Simulation summary

According to SCAN, InScO3 [R3c] (on the lattice of GaScO3) has a theoretical minimum direct band gap of 4.001 eV. At the GW (G0W0@PBE) level, BAlN2 [P3m1] shows a theoretical minimum direct band gap of 6.332 eV. According to LDA, LaAgO2 [P63/mmc] has a theoretical minimum direct band gap of 2.941 eV. At the HSE level, Ge5Si7 [P3m1] shows a theoretical minimum direct band gap of 1.411 eV. At the r²SCANh level, 4H-ZnS ((0001) biaxial strain, ε_∥ = +1.5%, ε_⊥ = 0) shows a theoretical minimum direct band gap of 3.375 eV. In experiments on unstrained ZnS (4H, P63mc), the band gap is 3.85 eV. At the HSE06@PBE level, Cd₂SiO₄ [I4/mmm, No. 139] (in the unit cell of Mg₂SiO₄) shows a theoretical minimum direct band gap of 4.696 eV. According to GGA-PBEsol, PbS [P6₃mc, No. 186] has a theoretical minimum direct band gap of 0.587 eV. When PbS (rocksalt, Fm-3m) is measured, the smallest direct gap is 0.41 eV (300 K, direct). At the GGA-PBEsol level, Ba2SnO4 [I4/mmm] (on the lattice of Ba2PbO4) shows a theoretical minimum direct band gap of 2.282 eV. According to HSEsol, Y2ScAlO6 [P-6m2] (+1% biaxial strain in the (0001) plane, other dimensions held) has a theoretical minimum direct band gap of 4.816 eV. At the HSE06@PBE level, CdZn3O4 [P3m1] (+1.5% biaxial strain in the (0001) plane) shows a theoretical minimum direct band gap of 1.744 eV. Experimentally, CdZn3O4 (alloy, P63mc) has a band gap of 2.46 eV (film, near-band-edge luminescence). At the HSE06@PBE level, Cs₄CdPb₃Br₁₂ [Im3̄m, No. 229] ((001) biaxial strain, ε_∥ = +2.4%, ε_⊥ = 0) shows a theoretical minimum direct band gap of 3.073 eV. At the r²SCAN level, SnGe4Si7 [Cm] shows a theoretical minimum direct band gap of 0.211 eV. According to HSE, ordered AlAs₀.₅Sb₀.₅ [P4̄m2, No. 115] (ε_[100] = -3%, uniaxial) has a theoretical minimum direct band gap of 1.203 eV. According to HSE06@PBE, ordered Ga₀.₅Al₀.₅NO₄ [C2, No. 5] (-1.6% isotropic strain within the (001) plane) has a theoretical minimum direct band gap of 6.344 eV. According to LDA, ScAl₂B₃N₆ [Amm2, No. 38] has a theoretical minimum direct band gap of 1.851 eV. According to WC, Ruddlesden-Popper Sr₂HfO₄ has a theoretical minimum direct band gap of 3.721 eV.